Calculated properties

cubic BAs (F-43m), +2.4% biaxial strain in the (110) plane; DFT (PBEsol); density: 5.002 g/cm³; mean NN distance: 2.085 angstrom; minimum first-shell coordination distance d_min of As: 2.085 angstrom; longest center-to-vertex distance in the As coordination polyhedron: 2.113 angstrom; relative change in the (110) interplanar spacing: -0.629 %; vs experiment: unstrained BAs (zincblende, F-43m): density = 5.22 g/cm³ (300 K)
Si2GeC (P-4m2); r2SCAN meta-GGA; density: 3.881 g/cm³; mean NN distance: 2.074 angstrom; average bond length from C to its 4 closest atoms: 1.999 angstrom; average bond length from Ge to its 4 closest atoms: 2.299 angstrom
Co2P (Fm-3m); DFT (PBEsol); density: 7.474 g/cm³; mean NN distance: 2.206 angstrom; a-axis length: 5.095 angstrom; mean Co-site bond distance (CN = 4): 2.206 angstrom; vs experiment: Co2P (Pnma): density = 7.55 g/cm³ (X-ray)
Cu3InGa2O6 (C2/m); DFT (PBEsol); density: 6.345 g/cm³; mean NN distance: 1.893 angstrom; a-axis length: 5.338 angstrom; length of lattice vector b: 9.249 angstrom; lattice constant c: 6.007 angstrom; interaxial angle β in the conventional cell: 107.3 °
Li1 Mg1 (P4/mmm, tetragonal), superlattice with 1/1 periodicity; DFT (PBEsol); density: 1.305 g/cm³; mean NN distance: 2.956 angstrom; a-axis length: 3.422 angstrom; lattice constant c: 3.395 angstrom; average bond length from Mg to its 12 closest atoms: 3.107 angstrom; average bond length from Li to its 12 closest atoms: 3.107 angstrom
Al1 N4 Sc1 Y2 (R-3m, rhombohedral); DFT (PBEsol); density: 5.285 g/cm³; mean NN distance: 2.258 angstrom; a-axis length: 3.252 angstrom; lattice constant c: 31.48 angstrom; mean Al-site bond distance (CN = 6): 2.180 angstrom
In1 N2 Sc1 (R3m, rhombohedral); DFT (PBEsol); density: 5.256 g/cm³; mean NN distance: 2.105 angstrom; a-axis length: 3.489 angstrom; lattice constant c: 16.88 angstrom; mean Sc-site bond distance (CN = 4): 2.099 angstrom
La1 Li1 (P4/mmm, tetragonal); DFT (PBEsol); density: 4.363 g/cm³; mean NN distance: 3.328 angstrom; average bond length from La to its 12 closest atoms: 3.417 angstrom; average bond length from Li to its 12 closest atoms: 3.417 angstrom
hexagonal diamond elemental silicon; r2SCAN meta-GGA; density: 2.318 g/cm³; mean NN distance: 2.351 angstrom; a-axis length: 3.829 angstrom; lattice constant c: 6.336 angstrom; mean Si-site bond distance (CN = 4): 2.355 angstrom; vs experiment: a = 3.8, c = 6.28 Å (δ-Si, α-La type, decompressed from β-Si); Si (diamond, Fd-3m): density = 2.32 g/cm³ (295 K)
O4 Si1 Sn2 (Fd-3m, cubic); DFT (PBEsol); density: 5.693 g/cm³; mean NN distance: 1.900 angstrom; a-axis length: 9.161 angstrom; mean Sn-site bond distance (CN = 6): 2.488 angstrom
Ag3Ir (P-6m2); DFT (PBEsol); density: 13.55 g/cm³; mean NN distance: 2.766 angstrom; a-axis length: 2.766 angstrom; lattice constant c: 9.537 angstrom; mean Ag-site bond distance (CN = 12): 2.822 angstrom
CdPbF4 (P4/mmm); DFT (PBEsol); density: 7.335 g/cm³; mean NN distance: 2.399 angstrom; average bond length from Pb to its 8 closest atoms: 2.509 angstrom; average bond length from Cd to its 8 closest atoms: 2.377 angstrom
zinc-blende InP (F-43m), -0.75% biaxial strain in the (001) plane; DFT (PBEsol); density: 4.798 g/cm³; mean NN distance: 2.540 angstrom; minimum first-shell coordination distance d_min of In: 2.540 angstrom; longest center-to-vertex distance in the In coordination polyhedron: 2.540 angstrom; relative change in the (001) interplanar spacing: 0.833 %; vs experiment: unstrained InP (F-43m): density = 4.78 g/cm³ (single crystal, 298 K)
nickel sulphide (P42/mmc, tetragonal); DFT (PBEsol); density: 4.934 g/cm³; mean NN distance: 2.170 angstrom; a-axis length: 3.275 angstrom; lattice constant c: 5.695 angstrom; mean Ni-site bond distance (CN = 4): 2.170 angstrom; vs experiment: NiS (millerite, R3m): density = 5.374 g/cm³ (from unit cell)
Au1 Li3 (Fm-3m, cubic), uniaxially strained by +1.5% along [001]; r2SCAN meta-GGA; density: 5.900 g/cm³; mean NN distance: 2.710 angstrom; minimum first-shell coordination distance d_min of Li: 2.710 angstrom; longest center-to-vertex distance in the Li coordination polyhedron: 2.710 angstrom; average lateral strain: -0.687 %
rock-salt cadmium monosulfide; DFT (PBEsol); density: 6.075 g/cm³; mean NN distance: 2.703 angstrom; a-axis length: 5.406 angstrom; minimum nearest-neighbour distance for Cd: 2.703 angstrom; vs experiment: a = 5.464 Å (powder); CdS (greenockite, hexagonal, P63mc): density = 4.82 g/cm³
Co2 Rh1 Ta1 (P4/mmm, tetragonal); DFT (PBEsol); density: 13.33 g/cm³; mean NN distance: 2.599 angstrom; a-axis length: 3.704 angstrom; lattice constant c: 3.648 angstrom; mean Rh-site bond distance (CN = 12): 2.606 angstrom
half-Heusler LiInGe; DFT (PBEsol); density: 5.190 g/cm³; mean NN distance: 2.723 angstrom; a-axis length: 6.289 angstrom; mean In-site bond distance (CN = 4): 2.723 angstrom; vs experiment: a = 6.304 Å (MgAgAs type)
Al3 As4 Ga1 (P3m1, trigonal); DFT (PBEsol); density: 4.087 g/cm³; mean NN distance: 2.456 angstrom; a-axis length: 4.005 angstrom; lattice constant c: 13.17 angstrom; mean As-site bond distance (CN = 4): 2.458 angstrom
vanadium(II) selenide (P63/mmc, hexagonal); DFT (PBEsol) (remark: not the ground state); density: 6.497 g/cm³; mean NN distance: 2.552 angstrom; a-axis length: 3.650 angstrom; lattice constant c: 5.757 angstrom; mean Se-site bond distance (CN = 6): 2.552 angstrom; vs experiment: a = 3.66, c = 5.988 Å (powder)
AlBPSb (P3m1); DFT (PBEsol); density: 4.107 g/cm³; mean NN distance: 2.153 angstrom; a-axis length: 3.748 angstrom; lattice constant c: 6.333 angstrom; mean Al-site bond distance (CN = 3): 2.336 angstrom
hcp Y (P63/mmc); DFT (PBEsol); density: 4.736 g/cm³; mean NN distance: 3.471 angstrom; a-axis length: 3.598 angstrom; lattice constant c: 5.562 angstrom; mean Y-site bond distance (CN = 12): 3.534 angstrom; vs experiment: density = 4.457 g/cm³, a = 3.65, c = 5.741 Å (hcp, 298 K)
B3 In1 N4 (P-43m, cubic); DFT (PBEsol); density: 5.284 g/cm³; mean NN distance: 1.705 angstrom; a-axis length: 3.998 angstrom; average bond length from B to its 4 closest atoms: 1.667 angstrom; average bond length from In to its 4 closest atoms: 1.966 angstrom
rock-salt InSe (Fm-3m); DFT (PBEsol); density: 6.564 g/cm³; mean NN distance: 2.905 angstrom; a-axis length: 5.810 angstrom; mean Se-site bond distance (CN = 6): 2.905 angstrom; vs experiment: InSe (phase not stated): density = 5560 kg/m³